Computed values

## Fe3Co3Si2 [R3m]
DFT (r2SCAN) results
V/N: 10.8 A^3/atom

## orthorhombic CaMoO3
r2SCANh results
V/N: 11.8 A^3/atom
measured: volume 11.84 Å³/atom (diffraction)

## O12OsSc6 [R-3]
DFT (r2SCAN) results
V/N: 11.3 A^3/atom

## orthorhombic CoP
DFT (r2SCAN) results
V/N: 11.3 A^3/atom
measured: volume 11.66 Å³/atom (diffraction)

## FeNi8 [P-31m]
DFT (r2SCAN) results
V/N: 10.6 A^3/atom

## La2ZnPtO6 [P21/c]
DFT (r2SCAN) results
V/N: 12.6 A^3/atom

## LaCu2ZnGa [P4/nmm], no spin
DFT (r2SCAN) results
V/N: 18.2 A^3/atom

## AgCuIn2S8Sn2 [Imm2]
DFT (r2SCAN) results
V/N: 21.7 A^3/atom

## As2BeCa [Fmm2]
DFT (r2SCAN) results
V/N: 19.2 A^3/atom

## ordered K0.5Na0.5Cl [R-3m]
r2SCAN+rVV10 results
V/N: 25.7 A^3/atom

## CuF6Pb [P-1]
DFT (r2SCAN) results
V/N: 13.8 A^3/atom

## Cu11Mn13O32 [C2/m]
DFT (r2SCAN) results
V/N: 10.1 A^3/atom

## LuNbO6Sr2 [P2_1/c]
DFT (r2SCAN) results
V/N: 13.8 A^3/atom

## SrBiMn2O6 [I4mm]
DFT (r2SCAN) results
V/N: 11.6 A^3/atom

## H6Na2Ta [P-62m]
DFT (r2SCAN) results
V/N: 9.3 A^3/atom

## HISSr [P2_1/m]
r2SCAN+rVV10 results
V/N: 27.5 A^3/atom